Fe3Ni4Ga in I4/mmm was studied in r2SCAN meta-GGA, where its atomic volume equals 11.4 Å³/atom.
NaBaTeF in P4/nmm, #129 was studied in r2SCAN+rVV10, where its shear modulus μ equals 19 GPa and its Young modulus equals 49 GPa.
Cd5TeSe4 in I-4m2 was studied in HSE06 hybrid DFT, where its calculated bandgap equals 1.30 eV. When CdSe0.8Te0.2 (alloy, P63mc) is measured, the band gap is 1.56 eV (film, optical absorption).
Within r2SCAN+rVV10, CuC3N4H5S in P2_1/c, #14 is found to have a bulk elastic modulus of 21 GPa.
Ba5SrO6 in C2/m, #12 was studied in the RPA on formation and cohesion (on r2SCAN's orbitals), where its E_coh (RPA) equals 4.93 eV per atom and its formation energy from exact exchange plus RPA correlation (EXX+RPA) equals -2.83 eV per atom.
Mg3Te2Se in Cc was studied in HSE06 hybrid DFT, where its calculated smallest direct gap equals 3.20 eV and its calculated energy gap including spin-orbit interaction equals 2.98 eV.
Within r2SCAN meta-GGA, ScNiSn in Pnma is found to have a theoretical density of 6.84 g/cm^3, a formation energy with respect to competing phases of -2 meV/atom, a cohesion energy of 4.63 eV per atom and an electronic DOS g(E_F) of 0.45 per eV per atom.
Within r2SCAN meta-GGA, L21 Pd2MnSn is found to have a net spin moment of 1.09 μB per atom. Measurements on it find a saturation moment per atom of 1.05 μB (ground state).
Within r2SCAN meta-GGA, the (100) surface of L10 NiPt in P4/mmm is found to have a vacuum work function of 4.80 eV.
Pr5Co19B6 in P6/mmm, #191 was studied in r2SCAN meta-GGA, where its E_form equals -0.14 eV per atom.
The (131) surface of Nb5B6 in Cmmm, #65 was studied in r2SCAN meta-GGA, where its E_surf equals 2.90 J/m2.
Within r2SCAN meta-GGA, Ta5N6 in P6_3/mcm, #193 is found to have an E_form of -1.31 eV per atom.